PdCuZnAl in P4mm was studied in LDA, where its theoretical Eg equals 0.00 eV. Within PBEsol, K3NaN4Cl2 in Cm is found to have a polycrystalline longitudinal sound velocity of 4.074 km/s, a transverse elastic wave velocity in the polycrystal of 2.251 km/s and a Debye temperature ΘD from the average sound velocity of 268.9 K. Within r2SCAN+rVV10, Rb₄IrO₄ in C2/m is found to have a magnetic moment of 0.33 μ_B/atom. Within mBEEF, Ba2Mg3Si in R-3m is found to have an E_form of -0.11 eV/atom. Al₂BP₃ in Imm2 was studied in DD-r2SCANH, where its theoretical minimum vertical band gap equals 1.961 eV. Ti₂MoNbRu₄ in P4/mmm was studied in r2SCAN, where its E_form equals -0.37 eV/atom. magnesium orthosilicate in I-42d (under 1.5 GPa pressure) was studied in rigid-ion Morse (force field), where its volume per atom equals 11.5 A^3/atom. Experimentally, Mg2SiO4 (Pnma) at ambient pressure has a volume of 10.34 Å³/atom (diffraction). C15 TaV2 in Fd-3m (-0.8% biaxial strain in the (111) plane) was studied in HSE06, where its volume per atom equals 14.7 A^3/atom. In experiments on unstrained TaV2 (Fd-3m), the volume is 15.29 Å³/atom (diffraction). La₄Sc in I4/m was studied in HSE06, where its electronic density of states near the Fermi level (within about 0.2 eV) equals 1.207 states/eV per atom. Within PBEsol, Ba₂Zn₂AsSbF₂ in P4mm (remark: doubtful: the smearing may have much effect on the result) is found to have a lowest ω_opt(Γ) (< 0 if imaginary) of 47.53 1/cm. Within PBEsol, Ti₆InBi in Pm-3 is found to have an incompressibility of 118 GPa. TiPd₅Zn in P4/mmm was studied in r2SCAN, where its theoretical Eg equals 0.00 eV. Fe₄HfSi₃ in P4/mmm was studied in MS2, where its volume per atom equals 11.3 A^3/atom. CrLi₈ in I4/mmm was studied in HSE06, where its electronic density of states near the Fermi level (within about 0.2 eV) equals 0.294 states/eV per atom, its DOS spin polarization near EF equals -13.22 % and its highest spin moment of any atom equals 4.533 μ_B. Within r2SCAN+D3(BJ), POFCl₂ in P2₁/c (under 8 GPa pressure) is found to have a lattice parameter a of 8.049 Å, a b-axis length of 5.319 Å, a c of 8.126 Å, a volumetric mass density of 2.902 g cm⁻³, an average nearest-neighbor distance of 1.668 Å and a shortest P–neighbor distance in the first coordination shell of 1.453 Å. Within r2SCAN-L, YRu₂P₂ in I4/mmm is found to have an electronic density of states near the Fermi level (within about 0.2 eV) of 0.382 states/eV per atom. Within PBEsol, NbAg₄ in I4/m is found to have an E_form of 0.27 eV/atom. Within PBEsol, K₂GeSeTe in P2₁/m (remark: doubtful) is found to have a low-frequency dielectric constant of 12.9. delafossite CuAlO2 in R-3m (-2% biaxial strain in the (11-20) plane) was studied in r2SCAN (remark: without LO-TO splitting), where its top zone-centre optical mode equals 822 1/cm. Experiment gives unstrained CuAlO2 (delafossite 3R, R-3m) a highest zone-centre phonon of 773 cm⁻¹ (powder, 300 K, Raman spectroscopy). Within rev-vdW-DF2, CaAuSi₃ in I4mm is found to have an electronic density of states near the Fermi level (within about 0.2 eV) of 0.269 states/eV per atom. Within PET-MAD-S 1.6+D3(BJ) (machine-learned potential), ordered Hg₀.₇₅Zn₀.₂₅Te in Pm (remark: without LO-TO splitting) is found to have a top zone-centre optical mode of 177 1/cm. Within SevenNet-l3i5 (machine-learned potential), Ta3Zr2CN4 in P3m1 is found to have a GH of 149.5 GPa, an isotropic Young's modulus in the Voigt–Reuss–Hill (VRH) scheme of 386.0 GPa, an elastic tensor component C11 of 500.4 GPa, an elastic tensor component C12 of 200.7 GPa, an elastic tensor component C13 of 179.9 GPa and an elastic tensor component C33 of 666.9 GPa. half-Heusler HfRhSb in F-43m was studied in r2SCAN, where its low-frequency dielectric constant equals 20.6. Within optB86b-vdW, Ni₃CuAl₂ in P4/mmm is found to have a volume per atom of 11.6 A^3/atom.